DFT results

## Li2ScAlO4 (P-3m1)
HSE06 results
computed smallest valence-to-conduction band gap at the same k-point: 5.000 eV

## zinc blende SiC
rev-vdW-DF2 results
computed smallest valence-to-conduction band gap at the same k-point: 4.567 eV
experimental value: smallest direct gap = 6.0 eV (cubic, 300 K)

## In4Al2P5As (Pm)
HSE06@PBE results
computed smallest valence-to-conduction band gap at the same k-point: 1.485 eV

## BaPbTiSnO6 (P4_2/mmc), under uniaxial strain of -2.4% in the [001] direction, other dimensions fixed
RPBE results
computed smallest valence-to-conduction band gap at the same k-point: 2.784 eV

## Sn6SSe2Te3 (C2), on the lattice of Pb6SSe2Te3
HSE06 results
computed smallest valence-to-conduction band gap at the same k-point: 0.445 eV

## monoclinic Cd3TeO6, under biaxial strain of +1% in the (001) plane
PBEsol results
computed smallest valence-to-conduction band gap at the same k-point: 0.504 eV

## NaMgAs (P4/nmm), external pressure of 0.5 GPa
WC results
computed smallest valence-to-conduction band gap at the same k-point: 1.056 eV

## ordered HgTe0.5S0.5 (Cm), lattice fixed to that of Cd2TeS
B3LYP results
computed smallest valence-to-conduction band gap at the same k-point: 0.581 eV

## zinc blende CuCl
GW (G0W0@PBE) results
computed smallest valence-to-conduction band gap at the same k-point: 1.185 eV
experimental value: band gap = 3.4 eV (zincblende)

## GaAl2N3 (Cmc2_1), under biaxial strain of -0.8% in the (001) plane
HSE06@PBE results
computed smallest valence-to-conduction band gap at the same k-point: 4.780 eV
experimental value: GaAl2N3 (alloy, P63mc): band gap = 4.87 eV (film, optical transmittance and reflectance)

## fluorite CdF2 (Fm-3m), -3.6% biaxial strain in the (001) plane
PBEsol+D3(BJ) results
computed smallest valence-to-conduction band gap at the same k-point: 3.316 eV
experimental value: unstrained CdF2 (Fm-3m): smallest direct gap = 8.4 eV

## ordered Hf0.5Zr0.5S2 (P-3m1)
HSE06@PBE results
computed smallest valence-to-conduction band gap at the same k-point: 2.580 eV

## HfSiC2 (P3m1)
HSE06 results
computed smallest valence-to-conduction band gap at the same k-point: 1.999 eV

## BAl2As3 (P3m1)
vdW-DF-C09 results
computed smallest valence-to-conduction band gap at the same k-point: 0.523 eV

## NaHSeO4 (P2_1/c), lattice fixed to that of NaHSO4
PBE0@PBE results
computed smallest valence-to-conduction band gap at the same k-point: 6.777 eV

## Rh2O3(II)-type In2O3
HSE06@PBE results
computed smallest valence-to-conduction band gap at the same k-point: 2.160 eV
experimental value: In2O3 (Ia-3): band gap = 2.89 eV